First-principles data

## orthorhombic magnesium germanium diarsenide in #33, (010)-oriented surface, 4.2 Å film
DFT-PBEsol results
calculated E_g (direct): 1.286 eV

## orthorhombic GaInN2 in #26
DFT-r2SCAN results
remark: doubtful: it includes the strain energy of another functional's geometry
E_f: -0.34 eV atom⁻¹

## monoclinic CoLiNaO4Ti in #8
DFT-PBEsol results
magnetization M: 0.38 μB per atom

## rhombohedral AlGaN2 in #160, tin substitutional on gallium (site 2 of 4), 25% Sn
DFT-PBEsol results
remark: doubtful: the moment doesn't fit the electron count, so bands are partly filled on this k-mesh
net spin magnetic moment per cell: 0.506 μB
largest local magnetic moment (spin contribution): 0.102 μB

## hexagonal MoN2W in #194
DFT-PBE results
D(E) averaged from about 0.2 eV below to about 0.2 eV above E_F: 0.334 states/eV per atom

## MgZnV2F10 in C2
SCAN results
remark: doubtful: it includes the strain energy of another functional's geometry
enthalpy of mixing ΔH_mix from the C2/c end members MgVF5 and ZnVF5: 0.364 meV/atom

## cubic Br6CsRbTe in #216
PBE+D3(BJ) results
remark: doubtful: it includes the strain energy of another functional's geometry
E_f: -1.31 eV atom⁻¹

## rhombohedral Al4AsP2Sb in #160, (11-20)-oriented surface, 6.1 Å film
DFT (LDA) results
remark: doubtful: it includes the strain energy of another functional's geometry
surface energy per unit area: 0.89 J/m2

## CdZnSnGeO6 in R3, neutral Ge vacancy, 40-atom cell
DFT-PBE results
net spin magnetic moment per cell: 4 μB
largest local magnetic moment (spin contribution): 0.476 μB

## orthorhombic Si4TaTi in #38
BLYP results
remark: doubtful: it includes the strain energy of another functional's geometry
E_f: -0.08 eV atom⁻¹

## monoclinic B2N3Sc in #12, (110)-oriented surface, 7.6 Å film
DFT-r2SCAN results
conduction band minimum below the vacuum level: 2.58 eV

## monoclinic KSe2V in #15, (001)-oriented surface, 10.4 Å film
DFT-PBE results
work function: 3.84 eV

## orthorhombic Al3As2P in #44, (010)-oriented surface, 6.0 Å film
LAK results
remark: doubtful: it includes the strain energy of another functional's geometry
surface energy per unit area: 0.96 J/m2

## tetragonal molybdenum monoboride
DFT-PBEsol results
E_f: -0.57 eV atom⁻¹
measured: formation enthalpy = -103.9 kJ/mol, or -0.5384 eV/atom (powder, 298 K)

## monoclinic Al4AsP3 in #8, (010)-oriented surface, 7.8 Å film
PBE+D3(BJ) results
remark: doubtful: it includes the strain energy of another functional's geometry
surface energy per unit area: 1.08 J/m2

## tetragonal As2Cu2Sr in #139, (100)-oriented surface, 8.3 Å film
DFT-PBEsol results
D(E) averaged from about 0.2 eV below to about 0.2 eV above E_F: 0.289 states/eV per atom

## orthorhombic lead(II) selenide in #63
rev-vdW-DF2 results
atomic volume: 28.7 Å3/atom
measured: PbSe (Fm-3m): volume = 28.45 Å³/atom (120 K, diffraction)

## Cr3Se4 in C2/m, (001) surface, 11.2 Å film
DFT-r2SCAN results
work function: 4.99 eV

## TiMoTe4, Bi substituting for Ti in a sheet, 25% Bi
optB86b-vdW results
work function: 4.98 eV

## cubic copper in #225
PW91 results
D(E) averaged from about 0.2 eV below to about 0.2 eV above E_F: 0.290 states/eV per atom
Fermi-surface average of v_F: 11.34 10⁵ m/s

## tetragonal Ba2NbO6Ti in #123
DFT-r2SCAN results
D(E) averaged from about 0.4 eV below to about 0.4 eV above E_F: 0.217 states/eV per atom

## rhombohedral aluminium carbide in #166, (11-20)-oriented surface, 6.6 Å film
DFT-r2SCAN results
ionization potential (IP): 4.87 eV

## rhombohedral Au4Cu in #166, (10-11)-oriented surface, 7.6 Å film
DFT-PBE results
D(E) averaged from about 0.2 eV below to about 0.2 eV above E_F: 0.326 states/eV per atom

## KAgO in I4/mmm, Co substituting for Ag, 1 in 12
DFT-PBE results
calculated largest energy gap near the Fermi level: 0.784 eV
calculated E_gap (HOMO-LUMO): 0.498 eV

## calcite-type gallium orthoborate in #167, tin substitutional on gallium, 1 in 8
DFT-r2SCAN results
substitutional energy: 3.04 eV

## monoclinic MoSi4W in #12, (100)-oriented surface, 3.9 Å film
DFT-PBEsol results
remark: doubtful: it includes the strain energy of another functional's geometry
surface energy per unit area: 2.64 J/m2

## cubic Co3NiSi8 in #221, copper substitutional on nickel, 1 in 4
PET-OMat-S (machine-learned potential) results
substitutional energy: 1.29 eV

## orthorhombic As4Ga3In in #38, tin substitutional on indium, 1 in 4
DFT (LDA) results
remark: doubtful: it includes the strain energy of another functional's geometry
substitutional energy: 0.73 eV

## Ta4Nb2CN2 in C2
DFT-PBEsol results
remark: doubtful: it includes the strain energy of another functional's geometry
enthalpy of mixing ΔH_mix from the P-31m end members Ta6CN2 and Nb6CN2: -4.169 meV/atom

## monoclinic arsenic(III) selenide in #14, sheet, 1 layer
PBE+D3(BJ) results
mean nearest-neighbour distance: 2.416 Å
thickness between the outermost atoms: 2.974 Å
unit-cell edge length a: 4.187 Å
length of lattice vector b: 12.07 Å

## trigonal Ge2SeSnTe2 in #156
PET-OMAD-S (machine-learned potential) results
elastic constant C44: 35.24 GPa
Voigt-Reuss-Hill Poisson ratio ν_VRH: 0.242
isotropic aggregate V_P: 3.402 km s⁻¹
transverse wave speed c_T in a polycrystalline solid: 1.984 km s⁻¹
Debye temperature from elastic constants: 220.5 K

## KLaTi2O6 in I-42m, (100) surface, 8.2 Å film
DFT-PBEsol results
conduction band minimum below the vacuum level: 3.81 eV